DFT results

PBE run on Al₃P₂As (space group No. 44) finished: compression modulus = 77 GPa
r2SCAN+rVV10 run on CrBr₂ (chromous bromide) (space group No. 12) (remark: not the ground state) finished: largest local spin magnetic moment μ_spin = 3.553 μB
LDA run on GaS (gallium monosulfide) (space group No. 166), biaxial ε∥ = -1.2%, (0001) plane finished: electron band mass = 0.48 m0
revPBE run on NiPt₂Co (space group No. 47), biaxial ε∥ = +3%, (100) plane finished: density of states within about 0.2 eV of the Fermi energy = 1.151 states/eV per atom, ⟨vF⟩ = 3.146 10⁵ m/s, degree of spin polarisation around EF = -60.38 %, largest local spin magnetic moment μ_spin = 1.977 μB
PBEsol run on PbHfO2S (space group Pmm2), at 8 GPa finished: unit-cell edge length a = 4.031 Å, unit cell dimension b = 4.956 Å, c-axis length = 4.031 Å, D_calc = 9.273 g cm⁻³, average nearest-neighbor distance = 2.274 Å, minimum first-shell distance around O = 2.015 Å
PBE+D3(BJ) run on trigonal elemental selenium (space group No. 154), biaxial ε∥ = +0.5%, (0001) plane finished: volume per atom = 24.6 Å³ per atom; vs measured: unstrained Se (P3221): volume = 27.10 Å³/atom (diffraction)
revPBE run on AgCl (silver monochloride) (space group No. 186) (remark: without LO-TO splitting) finished: maximum zone-center phonon frequency (no LO-TO splitting) = 176 cm^-1; vs measured: AgCl (Fm-3m): highest zone-centre phonon = 105 cm⁻¹ (290 K, far-infrared reflection)
PBE run on TiHfSrSnO₆ (space group No. 216) (remark: without LO-TO splitting) finished: maximum zone-center phonon frequency (no LO-TO splitting) = 820 cm^-1